r2SCAN+U run on MnFeO3(OH) (space group Pc) finished: crystal density = 4.82 g/cm3
PBE0 run on vaterite CaCO3 (Ama2 model) finished: average volume per atom = 12 Å³ per atom; vs experimental value: volume = 12.22 Å³/atom (diffraction)
PBEsol+U+V (U and V by linear response) run on CaFe2F6 (space group P-31m) finished: largest atomic magnetic moment from PBEsol+U+V = 3.43 μB
r2SCAN+rVV10 run on KBaAs (space group P63/mmc) finished: crystal density = 4.25 g/cm3, energy relative to the most stable decomposition products = -55 meV atom⁻¹, E_coh per atom = 3.09 eV per atom
r2SCAN+U+rVV10 run on WOCl2 (space group P42/mcm) finished: average volume per atom = 20 Å³ per atom
hybrid DFT (HSE06) run on BaF2 (space group P42/mnm) finished: computed lowest direct bandgap = 7.96 eV, crystal density = 4.05 g/cm3; vs experimental value: BaF2 (Fm-3m): smallest direct gap = 11.0 eV (far-UV reflectance); BaF2 (phase not stated): density = 4.89 g/cm³ (cubic)
DFT-PBE run on NdRu2Zn2B (space group P4/mmm) (remark: 4f moments left out) finished: net magnetization = 0.0 μB/atom
DFT-PBE run on Ni2Mn5O12 (space group P-1) finished: highest magnetic moment on any atom = 2.35 μB, ferromagnetic stabilization energy relative to the lowest competing magnetic order = -117 meV per magnetic atom